Within vdW-DF3-opt1, cubic PbMgCs2Cl6 (space group Fm-3m) is found to have an E_form of -2.0 eV atom⁻¹.
Within SCAN, monoclinic AlAg4 (space group C2/m) (remark: doubtful: it includes the strain energy of another functional's geometry) is found to have an E_form of -0.1 eV atom⁻¹.
hexagonal AlZnNiZr (space group P-6m2) was studied in BLYP (remark: doubtful: it includes the strain energy of another functional's geometry), where its E_form equals -0.4 eV atom⁻¹.
Within r²SCAN, monoclinic Sc4TeSe5 (space group C2) is found to have an E_form of -1.8 eV atom⁻¹.
orthorhombic AlHBr (space group Immm) was studied in PBEsol, where its E_form equals -0.1 eV atom⁻¹.
orthorhombic SnCs2Br2Cl2I2 (space group Fmmm) was studied in r²SCAN, where its E_form equals -1.5 eV atom⁻¹.
Within HSE06, orthorhombic CsPH2 (space group Imm2) is found to have an E_form of -0.3 eV atom⁻¹.
monoclinic Nb2MoTaTi2C6 (space group C2) was studied in rMS-RPBEl, where its E_form equals -0.6 eV atom⁻¹.
Experiment gives Pt2Si (I4/mmm) a formation enthalpy of -190 kJ/mol (298.15 K, calorimetry). α-Pt2Si was studied in PBEsol, where its E_form equals -0.7 eV atom⁻¹.
cubic AgPtMg2 (space group Fm-3m) was studied in SCAN+rVV10, where its E_form equals -0.7 eV atom⁻¹.
orthorhombic Al3Cu2PtRh2 (space group Cmm2) was studied in LDA, where its E_form equals -0.6 eV atom⁻¹.
Ba3SrTa2O9 (space group P63/m) was studied in PBEsol, where its E_form equals -3.1 eV atom⁻¹.
MgCdS2 (space group P4/mmm) was studied in PBEsol, where its E_form equals -1.0 eV atom⁻¹.
Within r²SCAN, FeRhF6 (space group R-3) is found to have an E_form of -2.2 eV atom⁻¹.
CsYS2 (space group R-3m) was studied in PBEsol, where its E_form equals -1.9 eV atom⁻¹.
TlSeS (space group P21/c) was studied in PET-MAD-S 1.6 (machine-learned potential), where its E_form equals -0.1 eV atom⁻¹.
Within optB88-vdW, trigonal Ti3S2Se4 (space group P-3m1) is found to have an E_form of -1.3 eV atom⁻¹.
hexagonal CuLaAs (space group P-6m2) was studied in SevenNet-0 (machine-learned potential), where its E_form equals -1.0 eV atom⁻¹.
LaFBr2 (space group P63/mmc) was studied in LDA, where its E_form equals -3.1 eV atom⁻¹.
Within MACE-MPA-0 (machine-learned potential), cubic Zr3Te (space group Pm-3m) is found to have an E_form of -0.3 eV atom⁻¹.
rhombohedral GaInPAs (space group R3m) was studied in WC (remark: doubtful: it includes the strain energy of another functional's geometry), where its E_form equals -0.2 eV atom⁻¹.
Within LDA, tetragonal InGaAg2S4 (space group I-4) is found to have an E_form of -0.5 eV atom⁻¹.
Within LDA, orthorhombic ZnHg4S4Te (space group Imm2) is found to have an E_form of -0.3 eV atom⁻¹.
tetragonal AlAgMg2Se4 (space group I-42m) was studied in TPSS, where its E_form equals -1.0 eV atom⁻¹.
monoclinic Ba2SeS5 (space group C2) was studied in r²SCAN, where its E_form equals -1.3 eV atom⁻¹.
Within r2SCAN+D3(BJ), LaZnAsO (space group R-3m) is found to have an E_form of -2.1 eV atom⁻¹.
cubic BiRhYLi (space group F-43m) was studied in LDA, where its E_form equals -0.7 eV atom⁻¹.
hexagonal GaAl2PtSr2 (space group P-6m2) was studied in BLYP, where its E_form equals -0.8 eV atom⁻¹.
GeCl3 (space group R-3) was studied in LDA, where its E_form equals -1.0 eV atom⁻¹.
Within rev-vdW-DF2, monoclinic As3AlN3Sb (space group Cm) (remark: doubtful: it includes the strain energy of another functional's geometry) is found to have an E_form of 0.2 eV atom⁻¹.
tetragonal Au4Sc2Mg2B (space group I4/mmm) was studied in LDA (remark: doubtful: it includes the strain energy of another functional's geometry), where its E_form equals -0.4 eV atom⁻¹.
Within OFR2, monoclinic Bi2Sn2Te5 (space group Cm) (remark: doubtful: it includes the strain energy of another functional's geometry) is found to have an E_form of -0.2 eV atom⁻¹.